First-principles data

tetragonal PbTl₄Se₃ (space group I4/mcm) was studied in PBE, where its cell volume per atom equals 29.9 Å³/atom.
Within r2SCAN, tetragonal BeIr₄Zr (space group P4/nmm) is found to have an E_form of -0.65 eV per atom.
rhombohedral AlSbO₃ (space group R3̄) was studied in PBE, where its cell volume per atom equals 16.6 Å³/atom.
orthorhombic HgMgK₂As₂ (space group Ibam) was studied in HSEsol, where its computed bandgap equals 0.89 eV.
orthorhombic Pd₄Sc₅Si₆ (space group Immm) was studied in PBE, where its computed bandgap equals 0.00 eV.
Within r2SCAN+rVV10, Pb2GaCl7 (space group P21/m) is found to have a density of 4.27 g/cm^3, an E_compound − E_competing phases of 13 meV per atom and an energy of cohesion of 3.27 eV per atom.
rhombohedral KF₃ (space group R3̄m) was studied in r2SCAN, where its density equals 1.87 g/cm^3, its E_compound − E_competing phases equals 50 meV per atom and its energy of cohesion equals 2.39 eV per atom.
Within r2SCAN, Eu2FeP2 (space group Ibam) is found to have a density of 6.18 g/cm^3, an E_compound − E_competing phases of 63 meV per atom, an energy of cohesion of 4.22 eV per atom and a DOS at E_F of 0.20 per eV per atom.
Within r2SCAN, Pd6Si2P (space group P-6) is found to have an E_form of -0.63 eV per atom.
Within HSE06, rhombohedral BAsO₃ (space group R3c) is found to have a computed bandgap of 5.37 eV.
Within r2SCAN, antifluorite Rb₂O is found to have a computed min. direct gap of 2.47 eV.
Within r2SCAN+rVV10, CsBa2Br5 (space group I4/mcm) is found to have a cell volume per atom of 36.6 Å³/atom. Experimentally, CsBa2Br5 (P21/c) has a volume of 37.36 Å³/atom (diffraction).
Within PBE, monoclinic Co₂FeP₂ (space group C2/m) is found to have a maximum local magnetic moment of 1.91 Bohr magnetons, a spontaneous magnetization of 0.00 T, an abs((N_↑ − N_↓)/(N_↑ + N_↓)) at E_F of 0.0 % and a FM stabilisation energy against the most favourable competing order of -99 meV per magnetic atom.
cubic ordered Hf₀.₅Ti₀.₅V₂ (space group F4̄3m) was studied in PBE, where its total magnetic moment per atom equals 0.00 Bohr magnetons per atom.
monoclinic Mg₂K₃SbO₆ (space group C2/m) was studied in r2SCAN, where its cell volume per atom equals 13.0 Å³/atom.
Within PBE, hexagonal AlNiCe (space group P6̄2m) is found to have a bulk elastic modulus of 90 GPa.
Within r2SCAN+rVV10, hexagonal MnCs₃Cl₅ (space group P6₃/mcm) is found to have a maximum local magnetic moment of 4.50 Bohr magnetons, a spontaneous magnetization of 0.00 T and a FM stabilisation energy against the most favourable competing order of -6 meV per magnetic atom.
Within r2SCAN, CaCrAs (space group P4/nmm) is found to have a maximum local magnetic moment of 3.62 Bohr magnetons, a spontaneous magnetization of 0.00 T, an abs((N_↑ − N_↓)/(N_↑ + N_↓)) at E_F of 0.0 % and a FM stabilisation energy against the most favourable competing order of -535 meV per magnetic atom.
Within r2SCAN+rVV10, Pd3As5Br21 (space group P-1) is found to have an E_form of -0.44 eV per atom.
rhombohedral Cu₃K₂Cl₂F₆ (space group R3̄m) (bands: r2scan) was studied in constrained RPA (on r2SCAN's bands without spin), where its cRPA Hubbard U for the frontier d bands equals 4.3 eV, its cRPA Hund's coupling J for the frontier d bands equals 0.47 eV, its U_cRPA/W for the frontier d states equals 4.78 and its ratio (cost of electron transfer between two ions)/(orbital broadening by hopping) equals 3.72.
Within PBE, trigonal VBiO₄ (space group P3₁21) is found to have an E_form of -1.96 eV per atom.
Within r2SCAN, V6RhSi (space group Pm-3) is found to have an E_form of -0.41 eV per atom.
Within r2SCAN, half-Heusler SnGaLi is found to have a density of 4.98 g/cm^3, an E_compound − E_competing phases of 63 meV per atom, an energy of cohesion of 2.81 eV per atom and a DOS at E_F of 0.03 per eV per atom.
Within r2SCAN+U, tetragonal MoCsF₄ (space group P4/mmm) is found to have a maximum local magnetic moment of 1.70 Bohr magnetons, a spontaneous magnetization of 0.00 T and a FM stabilisation energy against the most favourable competing order of -55.4 meV per magnetic atom.
Within HSE06, triclinic PdSiBr₈ (space group P1̄) is found to have a computed bandgap of 1.56 eV.
BeCN2 (space group Cmm2) was studied in r2SCAN, where its E_form equals -0.49 eV per atom.
LiSbSiO4 (space group P1) was studied in r2SCAN+U, where its E_form equals -2.37 eV per atom.
Within r2SCAN+U, hexagonal Ti₂BeO₃ (space group P6̄2m) is found to have a density of 4.29 g/cm^3 and an E_compound − E_competing phases of 252 meV per atom.
Within r2SCAN, orthorhombic InCo₂Gd (space group Pmma) is found to have a cell volume per atom of 18.4 Å³/atom.
Within r2SCAN, hexagonal CsSbF₆ (space group P6₃22) is found to have a total magnetic moment per atom of 0.00 Bohr magnetons per atom.
rhombohedral Be₃Mo (space group R3̄m) was studied in PBE, where its total magnetic moment per atom equals 0.00 Bohr magnetons per atom.
tetragonal Ni₂CdO₄ (space group I4₁/amd) was studied in r2SCAN+U+rVV10, where its density equals 6.42 g/cm^3 and its E_compound − E_competing phases equals 33 meV per atom.